DFT results

We ran DFT (PBEsol) on Cr2W2ZrHf (Imm2, #44) and found that its largest W–ligand distance in the first coordination shell is 2.636 Å.

We ran DFT (PBE) on orthorhombic Sr2Si ((010)-plane biaxial strain: +1.5%) and found that its lattice parameter along the a axis is 8.252 Å, its cell length b is 5.097 Å, its c lattice constant is 9.754 Å, its density is 3.292 g/cc, its ⟨d_NN⟩ is 3.244 Å and its shortest Si nearest-neighbour distance is 3.210 Å. Experiment gives Sr2Si (Pnma) a = 8.11, b = 5.15, c = 9.54 Å (diffraction, on the paper's own axes).

We ran DFT (PBE) on BiAgO2 (Pmc21, #26) ((001)-plane biaxial strain: +2%) and found that its computed band gap is 0.83 eV.

We ran HSE06@PBE on AgLi7O4 (P-43m, #215) (at the lattice parameters of NaLi7O4) and found that its computed band gap is 4.14 eV.

We ran DFT-LDA on FeMn (P4/nmm, #129) ((001)-plane biaxial strain: +0.75%) and found that its near-Fermi-level density of states (DOS, window half-width ≈ 0.2 eV) is 1.479 states/eV per atom, its Fermi-surface average of v_F is 1.827 10⁵ m/s, its electron spin polarization in an energy window around E_F is 44.38 % and its max. atomic spin moment m_s is 2.062 μ_B.

When Ni4SiGe3 (Pm) is calculated with AM05, the near-Fermi-level density of states (DOS, window half-width ≈ 0.2 eV) is 0.292 states/eV per atom.

We ran PBE+D3(BJ) on zinc-blende InP (F-43m) and found that its bulk modulus B is 65 GPa. As measured, it has a bulk modulus of 71 GPa (from measured elastic constants).

When Bi2NiCoEu (P4/nmm, #129) is calculated with PBE+U, the total magnetic moment per atom is 1.48 μB/atom.